Simulation summary

orthorhombic Cd1 Mg1 O2 (space group #59), neutral O vacancy defect (VO) (next to 4 Cd and 2 Mg), 32-atom supercell by PBEsol => theoretical largest eigenvalue gap in the neighborhood of the Fermi level 1.394 eV, theoretical ε(lowest unoccupied) − ε(highest occupied) 1.394 eV
rhombohedral Ga1 In4 N5 (space group #160), neutral F interstitial (F(i)), 30-atom supercell by HSE06 => theoretical largest eigenvalue gap in the neighborhood of the Fermi level 0.935 eV, theoretical ε(lowest unoccupied) − ε(highest occupied) 0.935 eV, total spin magnetic moment of the cell 1 μ_B, largest local spin magnetic moment μ_spin 0.601 μ_B [experimental value: Ga0.2In0.8N (alloy, P63mc): band gap 0.98 eV (film, 10 K, photoluminescence)]
monoclinic Al2 Ga3 In3 P8 (space group #6), substitutional Ge on the Ga site (GeGa) (site 1 of 3), sublattice concentration 1/6 by PBEsol+D3(BJ) => theoretical largest eigenvalue gap in the neighborhood of the Fermi level 0.272 eV, theoretical ε(lowest unoccupied) − ε(highest occupied) 0.000 eV
tetragonal perovskite SnTiO3 (space group #99) by LDA => theoretical largest eigenvalue gap in the neighborhood of the Fermi level 0.975 eV, theoretical ε(lowest unoccupied) − ε(highest occupied) 0.975 eV [experimental value: SnTiO3 (R-3): band gap 1.82 eV (powder, diffuse reflectance)]
rhombohedral Na2 O6 Si1 Te1 (space group #146), neutral Si antisite on the Te site (SiTe), 40-atom supercell by PBE0-1/3 => theoretical largest eigenvalue gap in the neighborhood of the Fermi level 4.716 eV, theoretical ε(lowest unoccupied) − ε(highest occupied) 4.716 eV, total spin magnetic moment of the cell 2 μ_B, largest local spin magnetic moment μ_spin 0.502 μ_B
tetragonal Ag1 Cu2 P1 Se4 (space group #121), substitutional Mn on the Cu site (MnCu), sublattice concentration 1/8 by HSE06 (remark: doubtful: the moment doesn't fit the electron count, so bands are partly filled on this k-mesh) => theoretical largest eigenvalue gap in the neighborhood of the Fermi level 0.984 eV, theoretical ε(lowest unoccupied) − ε(highest occupied) 0.000 eV, total spin magnetic moment of the cell 4.25 μ_B, largest local spin magnetic moment μ_spin 4.356 μ_B
rhombohedral As1 B3 N2 (space group #155) by r2SCAN+D3(BJ) => theoretical largest eigenvalue gap in the neighborhood of the Fermi level 1.366 eV, theoretical ε(lowest unoccupied) − ε(highest occupied) 1.366 eV
two-layer pseudowollastonite (CaSiO3) by GW (G0W0@HSE06) => theoretical largest eigenvalue gap in the neighborhood of the Fermi level 7.761 eV, theoretical ε(lowest unoccupied) − ε(highest occupied) 7.761 eV
orthorhombic N2 Ti1 Zn1 (space group #33) by HSE06 => theoretical largest eigenvalue gap in the neighborhood of the Fermi level 3.533 eV, theoretical ε(lowest unoccupied) − ε(highest occupied) 3.533 eV
Sb2Se2Te (space group R-3m) by r2SCAN+rVV10 => theoretical largest eigenvalue gap in the neighborhood of the Fermi level 0.528 eV, theoretical ε(lowest unoccupied) − ε(highest occupied) 0.528 eV
rhombohedral Bi2 Ge1 Te4 (space group #166), substitutional Hg on the Bi site (HgBi), sublattice concentration 1/8 by rVV10 => theoretical largest eigenvalue gap in the neighborhood of the Fermi level 0.487 eV, theoretical ε(lowest unoccupied) − ε(highest occupied) 0.000 eV [experimental value: undoped Bi2 Ge1 Te4 (trigonal, R-3m): band gap 0.19 eV]
rhombohedral Al1 Ga6 P7 (space group #160), substitutional S on the P site (SP) (site 3 of 7), sublattice concentration 1/21 by HSE06 => theoretical largest eigenvalue gap in the neighborhood of the Fermi level 2.028 eV, theoretical ε(lowest unoccupied) − ε(highest occupied) 0.000 eV
orthorhombic Cd1 O2 Zn1 (space group #65), neutral O vacancy defect (VO) (next to 2 Cd and 2 Zn), 32-atom supercell by HSE06 => theoretical largest eigenvalue gap in the neighborhood of the Fermi level 1.949 eV, theoretical ε(lowest unoccupied) − ε(highest occupied) 1.949 eV
In2Si2O7 (space group C2/m), W substituting for Si, 25% W by HSE06 => theoretical largest eigenvalue gap in the neighborhood of the Fermi level 3.280 eV, theoretical ε(lowest unoccupied) − ε(highest occupied) 0.847 eV, total spin magnetic moment of the cell 2 μ_B, largest local spin magnetic moment μ_spin 0.933 μ_B
cubic K1 O3 Ta1 (space group #221), substitutional Se on the O site (SeO), sublattice concentration 1/24 by vdW-DF2 => theoretical largest eigenvalue gap in the neighborhood of the Fermi level 1.722 eV, theoretical ε(lowest unoccupied) − ε(highest occupied) 1.722 eV [experimental value: undoped K1 O3 Ta1 (Pm-3m): band gap 3.55 eV (295 K, spectroscopic ellipsometry)]
rocksalt SrO, substitutional W on the Sr site (WSr), sublattice concentration 1/16 by DD-PBE0 (remark: doubtful: the moment doesn't fit the electron count, so bands are partly filled on this k-mesh) => theoretical largest eigenvalue gap in the neighborhood of the Fermi level 2.595 eV, theoretical ε(lowest unoccupied) − ε(highest occupied) 0.000 eV, total spin magnetic moment of the cell 2.492 μ_B, largest local spin magnetic moment μ_spin 2.092 μ_B [experimental value: undoped SrO (Fm-3m): band gap 5.8 eV]